DFT results

According to HSE, Fe$_2$CrCSn in P4/mmm (under uniaxial strain of -3% in the [001] direction) (remark: doubtful) has a mean atomic volume of 14 Å^3/atom.

At the r2SCAN+D3(BJ) level, Lu$_8$Si$_5$C in I$\bar{4}$ shows a mean atomic volume of 21 Å^3/atom.

At the mBEEF level, Ti$_3$Ge in Pm$\bar{3}$m shows a mean atomic volume of 16 Å^3/atom.

According to HSE, Zn$_2$Pd$_2$La$_4$BC in I4/mmm has a mean atomic volume of 23 Å^3/atom.

At the GGA-PBEsol level, Cd$_2$CsRbAs$_2$ in P$\bar{3}$m1 shows a mean atomic volume of 33 Å^3/atom.

According to PET-OMat-S (machine-learned potential), Sn3Ge3SeSTe4 in Cm has a mean atomic volume of 29 Å^3/atom.

According to GGA-PBEsol, V$_4$CN$_3$ in Cmm2 has a mean atomic volume of 8 Å^3/atom.

In experiments on unstrained PbTe (Fm-3m), the volume is 33.61 Å³/atom (298 K, diffraction). According to GGA-PBEsol, B1 lead telluride (under uniaxial strain of +1.5% in the [110] direction) has a mean atomic volume of 34 Å^3/atom.

At the GGA-PBEsol level, GaCuPdMg in F$\bar{4}$3m shows a mean atomic volume of 14 Å^3/atom.

At the GGA-PBEsol level, TlNbO3 in P4mm (remark: doubtful: it relaxed to a cell whose proportions differ from the given one's by over 8%) shows a mean atomic volume of 16 Å^3/atom.

According to PET-OMat-S (machine-learned potential), PbIn$_2$CaI$_6$ in R3 has a mean atomic volume of 46 Å^3/atom.

According to DFT-LDA, Al$_2$GaIn$_2$Sb$_5$ in R3m (at 0.5 GPa) has a mean atomic volume of 30 Å^3/atom.

At the GGA-PBEsol level, Cu2HgPbTe4 in I-42m shows a mean atomic volume of 30 Å^3/atom.

As measured, SiC (R3m) has a volume of 10.33 Å³/atom (diffraction). At the MACE-MPA-0 (machine-learned potential) level, SiC (silicon carbide) in P4$_2$/mnm shows a mean atomic volume of 11 Å^3/atom.

According to Stillinger-Weber (force field), CdZnSe$_2$ in P3m1 (superlattice period 3 + 3) has a mean atomic volume of 25 Å^3/atom.

According to r²SCAN, K2NaLiS2 in P-4m2 has a mean atomic volume of 24 Å^3/atom.

At the GGA-PBEsol level, Pt3Ni2Au in P4/mmm shows a mean atomic volume of 14 Å^3/atom.

At the SevenNet-l3i5 (machine-learned potential) level, In$_5$N$_4$P in R3m (at 20 GPa) shows a mean atomic volume of 15 Å^3/atom.

At the GGA-PBEsol level, CuZn$_3$ in I4/mmm shows a mean atomic volume of 13 Å^3/atom.

At the PET-MAD-S 1.6 (machine-learned potential) level, Ag$_3$LiNa$_2$C$_6$ in R32 (under uniaxial strain of +1.5% in the [11$\bar{2}$0] direction) shows a mean atomic volume of 20 Å^3/atom.

According to HSEsol, Pt$_2$Ni in I4/mmm has a mean atomic volume of 14 Å^3/atom.

According to MACE-MPA-0 (machine-learned potential), Ga$_2$Ca$_3$O$_6$ in I4/mmm has a mean atomic volume of 13 Å^3/atom.

Experimentally, Mg2GeO4 (Fd-3m) has a volume of 10.01 Å³/atom (diffraction). According to GGA-PBEsol, Mg$_2$GeO$_4$ (magnesium orthogermanate) in P$\bar{3}$m1 has a mean atomic volume of 11 Å^3/atom.

According to EAM (force field), Au$_2$Pt in I4/mmm has a mean atomic volume of 16 Å^3/atom.

According to WC, CuKCl$_2$ in R$\bar{3}$m (under biaxial strain of -1% in the (0001) plane) has a mean atomic volume of 35 Å^3/atom.

At the MACE-MPA-0 (machine-learned potential) level, Zr$_2$NbSiC$_4$ in P3m1 shows a mean atomic volume of 15 Å^3/atom.

According to r²SCAN, Pt$_2$SnTiS$_7$Te in Cm has a mean atomic volume of 22 Å^3/atom.

At the r²SCAN level, Cu$_2$Ni in P$\bar{3}$m1 shows a mean atomic volume of 11 Å^3/atom.

According to EAM (force field), AlAuNiZr in P$\bar{3}$m1 has a mean atomic volume of 18 Å^3/atom.

At the PET-OMAD-S (machine-learned potential) level, Zn$_6$CdO$_7$ in R3m shows a mean atomic volume of 12 Å^3/atom.

At the HSE06+D3(BJ) level, Mo$_2$VNbSe$_8$ in Pmm2 shows a mean atomic volume of 19 Å^3/atom.

According to r²SCAN, Na2AcYS4 in P2/m (at 3 GPa) has a mean atomic volume of 24 Å^3/atom.